DFT results

Ba2BiNbO6 [I4/m] by HSE06 hybrid DFT → theoretical direct gap Eg^dir 3.28 eV; vs measured: Ba2BiNbO6 (double perovskite, R-3): smallest direct gap 3.24 eV (film, UV-vis transmission and reflection)
Tl₂OsO₂Cl₄ [I4/mmm, #139] by HSE06 hybrid DFT → theoretical direct gap Eg^dir 2.72 eV
NaLaCr₂O₈ [I4̄, #82] by r2SCAN meta-GGA → theoretical direct gap Eg^dir 2.63 eV
Hf3Te2S2Cl4 [P2] by HSEsol → theoretical direct gap Eg^dir 0.73 eV, density 5.29 g cm⁻³, formation energy ΔEcp relative to the most competing phases 37 meV atom⁻¹
KNO₃ [Pccn, #56] by GGA-PBE → theoretical direct gap Eg^dir 3.41 eV
Pb₂HgCrO₆ [Cmc2₁, #36] by HSE06 hybrid DFT → theoretical direct gap Eg^dir 2.59 eV
Tl₂Ca(CO₃)₂ [P6̄m2, #187] by HSE06 hybrid DFT → theoretical direct gap Eg^dir 3.62 eV
Lu2Ti2O5Se2 [I4/mmm] by HSE06 hybrid DFT → theoretical direct gap Eg^dir 1.27 eV, density 6.70 g cm⁻³, formation energy ΔEcp relative to the most competing phases -1 meV atom⁻¹
Li₃Al₃O₂(CN₂)₄ [P3̄m1, #164] by HSE06 hybrid DFT → theoretical direct gap Eg^dir 5.32 eV
Ba₄TiPo₃O₁₂ [R3, #146] by HSE06 hybrid DFT → theoretical direct gap Eg^dir 2.63 eV, density 7.25 g cm⁻³, formation energy ΔEcp relative to the most competing phases 24 meV atom⁻¹
LiAg₂I₃ [Cmme, #67] by HSE06 hybrid DFT → theoretical direct gap Eg^dir 3.00 eV
LiNiPt₂O₆ [C2/m, #12] by r2SCAN+U → theoretical direct gap Eg^dir 0.83 eV
RbK₃Pt₂C₄ [P3m1, #156] by r2SCAN+rVV10 → theoretical direct gap Eg^dir 1.12 eV
NaMn2ScO6 [P21/m] by HSE06 hybrid DFT → theoretical direct gap Eg^dir 3.07 eV
CsLuTe₂ [I4/mcm, #140] by HSE06 hybrid DFT → theoretical direct gap Eg^dir 2.64 eV
Li₂LuBO₄ [I4̄2m, #121] by r2SCAN meta-GGA → theoretical direct gap Eg^dir 5.46 eV